First-principles data

RaSrSeTe in R3m, rhombohedral by DFT-r2SCAN => average volume per atom 38.8 Å^3/atom
Ti4PtZn in Cmmm, orthorhombic by DFT-r2SCAN => average volume per atom 15.9 Å^3/atom
MgRh5 in P-62m, hexagonal by DFT (LDA) => average volume per atom 13.6 Å^3/atom
Mo in Fddd, orthorhombic by SevenNet-0 (machine-learned potential) (remark: doubtful: it relaxed to a cell whose proportions differ from the given one's by over 8%) => average volume per atom 16.1 Å^3/atom; vs observed: Mo (Im-3m): volume = 15.57 Å³/atom (diffraction)